First-principles data

Compound; Symmetry; Case; Method; Formation enthalpy [eV atom⁻¹]; measured
NiRhSb2Te2; P21, No. 4; -; r²SCAN; -0.35; -
ordered Ba0.5Sr0.5Al2; Imm2, No. 44; -; r²SCAN; -0.29; -
Ru2GaGe; Fm-3m; -; r²SCAN; -0.30; -
AcInGe; Imma; -; r²SCAN; -0.69; -
TiNbPt6; P-6m2, No. 187; non-spin-polarized; r²SCAN; -0.80; -
LiLu2Ir; Fm-3m, No. 225; -; r²SCAN; -0.69; -
gallium telluride (GaTe); P63/mmc, No. 194; -; r²SCAN; -0.44; GaTe (C2/m): formation enthalpy = -78.8 kJ/mol (298 K, calorimetry)
LuCu2ScO4; P-3m1; -; r²SCAN; -2.56; -
PaTe; R-3m, No. 166; -; r²SCAN; -0.79; -
RbLaPt4; F-43m, No. 216; -; r2SCAN+rVV10; -0.70; -
Ba2ZrTiO6; Fm-3m; -; r2SCAN+rVV10; -3.58; -
LuNi; Cmcm, No. 63; -; GGA-PBE; -0.49; LuNi (Pnma): formation enthalpy = -94.59 kJ/mol (powder, high-temperature direct synthesis calorimetry)
CaMo2N3; R3m, No. 160; -; r2SCAN+rVV10; -0.87; -
beta-gallium(III) selenide; -; -; HSE06+D3; -0.70; Ga2Se3 (phase not stated): formation enthalpy = -405.85 kJ/mol, or -0.84127 eV/atom (298 K)
TlIrS2; R-3m, No. 166; -; r2SCAN+rVV10; -0.44; -
scheelite-type cesium pertechnetate; I41/a, No. 88; -; r²SCAN; -1.85; -